Computed values

* YGaAl$_2$N$_4$ [C2/m, monoclinic], +0.5% [100] uniaxial strain: r²SCAN energy relative to the unstrained structure 0.318 meV/atom, σ (uniaxial, tension positive) 2.052 GPa
* ordered W$_{0.5}$Mo$_{0.5}$S$_2$ [P$\bar{6}$m2, hexagonal], +1.5% biaxial strain parallel to (0001): B3PW91 calculated energy band gap 1.58 eV; vs observed: unstrained W0.5Mo0.5S2 (alloy, P63/mmc): band gap = 1.4 eV (photoluminescence at ambient conditions)
* Mg$_4$Zn$_3$O$_7$ [C2/m, monoclinic], ordered C2/m structure with 43% unlike-atom pairs: rigid-ion Morse (force field) cell volume per atom 9.3 Å3/atom
* HfNbCN [P4/mmm, tetragonal], +1.5% biaxial strain parallel to (001): PBEsol cell length a 3.199 Å, unit-cell parameter c 4.483 Å, crystal density 10.77 g/cc, mean nearest-neighbor separation 2.242 Å, minimum distance from N to its nearest neighbors 2.242 Å, largest N–ligand distance in the first coordination shell 2.262 Å
* B2 W$_{0.5}$Mo$_{0.5}$ [Pm$\bar{3}$m, cubic]: PBEsol DOS within ~0.2 eV of E$_F$ 0.521 states/eV per atom, mean carrier speed at the Fermi energy 6.400 10⁵ m/s, Hill-averaged shear modulus G$_H$ 145.0 GPa, Young's modulus E in the Hill approximation 375.0 GPa, C$_{11}$ 526.0 GPa, C$_{12}$ 190.6 GPa
* ZrPtS$_2$Se$_2$, sheet, under an in-plane biaxial strain of -0.75%: PBEsol (remark: without LO-TO splitting) highest phonon wavenumber at q = 0 (without LO–TO splitting) 381 cm⁻¹
* ordered Hg$_{0.5}$Zn$_{0.5}$Te [R3m, rhombohedral]: PBE (remark: doubtful: the gap is so narrow that the bands may be crossed or inverted) calculated direct band gap 0.127 eV
* TiTa$_2$NbAl$_{12}$ [Pmmm, orthorhombic]: PBE ΔH$_f$ -0.37 eV/atom
* La$_{12}$Co$_6$Pb [Im$\bar{3}$, cubic]: PBE total magnetic moment per atom 0.00 μ_B/atom
* Ta$_2$Mo$_2$S$_5$Se$_3$ [Pm, monoclinic], -0.5% biaxial strain parallel to (001): PBE+D3(BJ) largest Mo–ligand distance in the first coordination shell 2.550 Å
* Na2Nb2O3Se3 [R3]: PBE cell length a 6.181 Å, unit-cell parameter c 16.87 Å, crystal density 4.610 g/cc, mean nearest-neighbor separation 2.229 Å
* Al4TeSeS2 [P3m1]: MACE-MPA-0+D3(BJ) (machine-learned potential) cell volume per atom 24.9 Å3/atom